Computed values

tetragonal BiCs2F5 in I4mm; hybrid DFT (HSE06); theoretical energy gap: 6.32 eV
tetragonal CsNaS in P4/nmm; hybrid DFT (HSE06); theoretical energy gap: 3.61 eV
tetragonal ClOY in I4/mmm; optB86b-vdW; theoretical energy gap: 4.70 eV
orthorhombic I2Mg2Te in Ibam; DFT (r2SCAN); theoretical energy gap: 3.30 eV
trigonal BiKO5Si in P321; DFT (r2SCAN); theoretical energy gap: 1.57 eV
NiGaO(AsO4) in C2/c; hybrid DFT (HSE06); theoretical energy gap: 3.80 eV
monoclinic I4PdPt in C2/c; hybrid DFT (HSE06); theoretical energy gap: 1.58 eV
cubic AgCoY2 in Fm-3m; DFT (PBE); theoretical energy gap: 0.00 eV
tetragonal Ac2INO5 in P4bm; r2SCAN+rVV10; theoretical energy gap: 2.55 eV
rhombohedral N2NaRe in R-3m; hybrid DFT (HSE06); theoretical energy gap: 0.00 eV
orthorhombic ordered AuTe0.5S0.5 in Pmn2_1; DD-r2SCANH with spin-orbit coupling; theoretical energy gap: 0.96 eV
tetragonal As2MnO2Sr2Zn2 in I4/mmm; DFT (r2SCAN); theoretical energy gap: 0.00 eV
tetragonal BiLaOS2; HSE06+D3; theoretical energy gap: 1.18 eV; vs experimental value: band gap 1.0 eV (tetragonal layered, CeOBiS2 type, powder, diffuse reflectance)
(H3O)AlF4 in P21; hybrid DFT (HSE06); theoretical energy gap: 9.49 eV
cubic HPd4Sr2 in F-43m; DFT (r2SCAN); theoretical energy gap: 0.00 eV
rhombohedral ScTe2Tl in R-3m; hybrid DFT (HSE06); theoretical energy gap: 0.53 eV
CaTcAsH in P4/nmm; DFT (r2SCAN); theoretical energy gap: 0.00 eV
hexagonal SbSn3V5 in P6_3/mcm; DFT (PBEsol); theoretical energy gap: 0.00 eV
tetragonal CsLiTe in P4/nmm; hybrid DFT (HSE06); theoretical energy gap: 3.06 eV
Cs4Sb2I3Cl9 in Amm2; HSEsol; theoretical energy gap: 0.73 eV
EuCl3 in P63/m; hybrid DFT (HSE06); theoretical energy gap: 1.42 eV
monoclinic F4Lu2NNa in C2/c; hybrid DFT (HSE06); theoretical energy gap: 3.05 eV
orthorhombic F2Ge in Pnma; r2SCAN+rVV10; theoretical energy gap: 4.66 eV
trigonal AgP2ScSe6 in P-31c; hybrid DFT (HSE06); theoretical energy gap: 2.43 eV
defect stannite In2Se4Zn; DD-RSH-CAM with spin-orbit coupling; theoretical energy gap: 2.06 eV; vs experimental value: In2Se4Zn (I-42m): band gap 1.82 eV (film, 293 K, optical absorption)
orthorhombic CsSb in P2_12_12_1; hybrid DFT (HSE06); theoretical energy gap: 1.11 eV; vs experimental value: band gap 0.8 eV
monoclinic As2O3Se2Sr2 in C2/c; hybrid DFT (HSE06); theoretical energy gap: 2.90 eV
rhombohedral I6RuTc in R3; r2SCAN+rVV10; theoretical energy gap: 0.43 eV
orthorhombic Ag2NaPS4 in I222; hybrid DFT (HSE06); theoretical energy gap: 1.60 eV
cubic B4Hf3O12 in I432; DD-r2SCANH with spin-orbit coupling; theoretical energy gap: 2.84 eV
Rb3MgH5 in I4/mcm; an optimally tuned hybrid with spin-orbit coupling; theoretical energy gap: 5.80 eV
NpAsTe in I4/mmm; r2SCAN+rVV10; theoretical energy gap: 0.00 eV